Computed values

Compound	Space group	Case	Method	Remark	Result	measured
AlTaO4	No. 119	-	DFT-PBEsol	doubtful	average electron effective mass 0.55 mₑ	-
Al3NP2	P3m1	+1.5% biaxial strain in the (0001) plane	DFT (LDA)	-	strain energy per atom 4.676 meV/atom; average in-plane normal stress (+ tensile, − compressive) 2.990 GPa	-
In6WO12	No. 148	uniaxial [1-100] strain of +1%, laterally clamped	DFT-PBEsol	-	calculated minimum direct band gap 2.097 eV	-
B3 MgO	-	-	DFT-PBE	without LO-TO splitting	highest optical phonon frequency at Γ 480 1/cm	MgO (rocksalt, Fm-3m): highest zone-centre phonon 396 cm⁻¹ (single crystal, 300 K, infrared spectroscopic ellipsometry)
ordered Si2.5Ge0.5N4	No. 6	+1.5% equibiaxial strain in (001), other strain components zero	DFT-PBE	-	calculated minimum direct band gap 3.821 eV	-
CrCS	No. 31	+1.6% equibiaxial strain in (001), other strain components zero	DFT-PBEsol	-	mean nearest-neighbour distance 1.807 Å; min. S–1NN distance 1.724 Å; longest S bond length in the first coordination shell 1.724 Å	-
body-centered tetragonal ZnO	-	(001)-plane biaxial strain: +3%	revPBE+D3(BJ)	without LO-TO splitting	highest optical phonon frequency at Γ 559 1/cm	unstrained ZnO (P63mc): highest zone-centre phonon 551.7 cm⁻¹ (single crystal, 10 K, inelastic neutron scattering)
ordered Ta0.5Nb0.5W	No. 10	uniaxial strain ε = +1.5% along [010]	DFT-PBE	-	longest Ta bond length in the first coordination shell 2.826 Å; mean transverse normal strain -0.570 %	-
SnSSe	Cm	-	PBE+D3(BJ)	-	direction-averaged hole mass mh (harmonic mean) 0.561 mₑ	-
ordered Sn0.5Ge2.5N4	No. 6	-	DFT-PBE	doubtful: it includes the strain energy of another functional's geometry	heat of formation 0.1 eV per atom	-
Ca2CoReO6	No. 87	-	SevenNet-0 (machine-learned potential)	without LO-TO splitting	highest optical phonon frequency at Γ 717 1/cm	-
wurtzite LiF	-	(11-20)-plane biaxial strain: +1%	PBE0@PBE	-	calculated minimum direct band gap 10.61 eV	unstrained LiF (Fm-3m): band gap 13.7 eV (single crystal, direct)